- C4 Ta3 Zr1 (C2/m), +1.6% uniaxial strain along [100]: DFT-PBEsol density of electronic states g(E) within roughly 0.2 eV on either side of the Fermi level 0.296 states/eV per atom, strain energy per atom 3.984 meV per atom, stress along the uniaxial loading direction (positive for tension) 7.197 GPa
- Au1 W1 (Pm-3m): DFT-r2SCAN density of electronic states g(E) within roughly 0.2 eV on either side of the Fermi level 1.188 states/eV per atom, mean Fermi velocity ⟨v_F⟩ 3.828 10⁵ m/s
- Al1 Mo4 W1 (C2/m), +2% biaxial strain in the (001) plane, other dimensions held: DFT (LDA) density of electronic states g(E) within roughly 0.2 eV on either side of the Fermi level 0.606 states/eV per atom
- Hf1 N4 Ti2 Zr1 (R3m): OFR2 density of electronic states g(E) within roughly 0.2 eV on either side of the Fermi level 0.349 states/eV per atom
- Mg2La2Pt3 (R-3m): DFT-PBEsol density of electronic states g(E) within roughly 0.2 eV on either side of the Fermi level 0.539 states/eV per atom
- Sc4FeSeS2 (P2/m): DFT-r2SCAN density of electronic states g(E) within roughly 0.2 eV on either side of the Fermi level 0.160 states/eV per atom, isotropic shear modulus μ (Hill approximation) 55.63 GPa, Young's modulus (Voigt–Reuss–Hill average) 137.5 GPa, Hill-averaged Poisson ratio 0.236, longitudinal sound speed in the polycrystalline material 6.201 km/s, polycrystalline transverse sound velocity 3.646 km/s
- RuPd4CoSi3 (Amm2): DFT-PBEsol density of electronic states g(E) within roughly 0.2 eV on either side of the Fermi level 0.716 states/eV per atom, isotropic shear modulus μ (Hill approximation) 41.15 GPa, Young's modulus (Voigt–Reuss–Hill average) 115.8 GPa, Hill-averaged Poisson ratio 0.407, longitudinal sound speed in the polycrystalline material 5.311 km/s, polycrystalline transverse sound velocity 2.103 km/s
- Ca1 Ge2 Mn2 Sc1 (P-3m1): r2SCAN-L density of electronic states g(E) within roughly 0.2 eV on either side of the Fermi level 0.678 states/eV per atom, near-E_F spin polarization -57.18 %, maximum local spin moment 3.490 μB
- B19 TiPd, +0.5% uniaxial strain along [001]: rev-vdW-DF2 density of electronic states g(E) within roughly 0.2 eV on either side of the Fermi level 1.144 states/eV per atom, mean Fermi velocity ⟨v_F⟩ 2.997 10⁵ m/s
- Cu4 Mo1 Pt5 (P4/mmm), -1% biaxial strain in the (001) plane: DFT-PBEsol density of electronic states g(E) within roughly 0.2 eV on either side of the Fermi level 0.770 states/eV per atom, strain energy per atom 2.305 meV per atom, mean in-plane normal stress in the tension-positive convention -2.635 GPa
- In2 Mg5 Pd1 (I4/mmm), +1% biaxial strain in the (001) plane: SCAN (remark: doubtful) density of electronic states g(E) within roughly 0.2 eV on either side of the Fermi level 0.313 states/eV per atom
- Ag4 Cu1 Pd5 (P4/mmm): DFT-PBEsol density of electronic states g(E) within roughly 0.2 eV on either side of the Fermi level 0.526 states/eV per atom
- Ba6 Bi1 Ga1 Sb1 (P-6): r2SCAN+D3(BJ) density of electronic states g(E) within roughly 0.2 eV on either side of the Fermi level 1.003 states/eV per atom
- Sn2Ge3C (P3m1): BLYP density of electronic states g(E) within roughly 0.2 eV on either side of the Fermi level 0.106 states/eV per atom
- Fe3 Sn1 (P6_3/mmc): PBEsol+SOC density of electronic states g(E) within roughly 0.2 eV on either side of the Fermi level 0.640 states/eV per atom, maximum local spin moment 2.204 μB, largest absolute orbital contribution to an atom's magnetic moment 0.059 μB [lab value: ordered moment = 2.2 μB (for Fe, saturation magnetisation)]
- Ni3Cu2Zn3 (Immm), -1.5% biaxial strain in the (001) plane: SOGGA density of electronic states g(E) within roughly 0.2 eV on either side of the Fermi level 0.366 states/eV per atom
- Mo1 N4 Ti1 V2 (P-6m2): WC density of electronic states g(E) within roughly 0.2 eV on either side of the Fermi level 0.580 states/eV per atom
- Ag1 Hf1 Zn6 (P4/mmm): WC density of electronic states g(E) within roughly 0.2 eV on either side of the Fermi level 0.304 states/eV per atom
- Al1 In2 Pd1 Rh2 Zr3 (Amm2), +1% biaxial strain in the (001) plane: DFT-r2SCAN density of electronic states g(E) within roughly 0.2 eV on either side of the Fermi level 0.497 states/eV per atom, strain energy per atom 2.282 meV per atom, mean in-plane normal stress in the tension-positive convention 1.957 GPa
- NbWCr2 (Fm-3m): HISS density of electronic states g(E) within roughly 0.2 eV on either side of the Fermi level 0.587 states/eV per atom, mean Fermi velocity ⟨v_F⟩ 5.320 10⁵ m/s
- Cu1 Ni3 Pt4 (I4/mmm): DFT-r2SCAN density of electronic states g(E) within roughly 0.2 eV on either side of the Fermi level 0.836 states/eV per atom, near-E_F spin polarization -56.21 %, isotropic shear modulus μ (Hill approximation) 91.86 GPa, Young's modulus (Voigt–Reuss–Hill average) 242.9 GPa, elastic stiffness constant C11 327.1 GPa, elastic stiffness constant C12 181.9 GPa
- Cu1 F6 Tc1 (R-3), -0.75% biaxial strain in the (0001) plane: AM05 (remark: doubtful: the average over energy may be far from the value at the Fermi level itself, and can even change the other way) density of electronic states g(E) within roughly 0.2 eV on either side of the Fermi level 1.486 states/eV per atom
- Cu1 Sn1 Zr6 (Pm-3), +2% uniaxial strain along [111], other dimensions held: DFT-PBEsol density of electronic states g(E) within roughly 0.2 eV on either side of the Fermi level 0.711 states/eV per atom, strain energy per atom 3.605 meV per atom, stress along the uniaxial loading direction (positive for tension) 3.260 GPa
- Ga1 In1 Nb6 (Pm-3), +2.4% uniaxial strain along [111]: optB88-vdW (remark: doubtful: the cells may differ in a second way, such as a distortion that only some of them made, so their differences needn't come from the stated change) density of electronic states g(E) within roughly 0.2 eV on either side of the Fermi level 1.349 states/eV per atom
- LuHfTi2N4 (P2/m): WC density of electronic states g(E) within roughly 0.2 eV on either side of the Fermi level 0.380 states/eV per atom
- Ir1 Mo1 Ni1 (P2_1/m): DFT-HSE06 density of electronic states g(E) within roughly 0.2 eV on either side of the Fermi level 0.551 states/eV per atom, isotropic shear modulus μ (Hill approximation) 118.2 GPa, Young's modulus (Voigt–Reuss–Hill average) 313.9 GPa, Hill-averaged Poisson ratio 0.328, longitudinal sound speed in the polycrystalline material 5.638 km/s, polycrystalline transverse sound velocity 2.851 km/s
- Ba1 Ni3 (R-3m): TM density of electronic states g(E) within roughly 0.2 eV on either side of the Fermi level 0.894 states/eV per atom, mean Fermi velocity ⟨v_F⟩ 2.881 10⁵ m/s
- Ca2 Co2 Mg1 (Immm), on the lattice of Ca2MgRh2: DFT-r2SCAN density of electronic states g(E) within roughly 0.2 eV on either side of the Fermi level 0.623 states/eV per atom, near-E_F spin polarization -29.57 %, maximum local spin moment 1.665 μB
- Ge5 Nb2 Si1 Ta1 (C2), +2.4% biaxial strain in the (001) plane, other dimensions held: DFT-PBEsol density of electronic states g(E) within roughly 0.2 eV on either side of the Fermi level 0.389 states/eV per atom, strain energy per atom 20.28 meV per atom, mean in-plane normal stress in the tension-positive convention 8.181 GPa
- Co5 Nb1 Ti4 (P4/mmm): DFT-r2SCAN density of electronic states g(E) within roughly 0.2 eV on either side of the Fermi level 0.729 states/eV per atom, near-E_F spin polarization 38.39 %, maximum local spin moment 1.265 μB
- As2 B2 Ga1 Sb1 (Imm2): DFT-r2SCAN density of electronic states g(E) within roughly 0.2 eV on either side of the Fermi level 0.070 states/eV per atom
- La1 O1 Sc1 Te2 (P4/nmm): WC density of electronic states g(E) within roughly 0.2 eV on either side of the Fermi level 0.255 states/eV per atom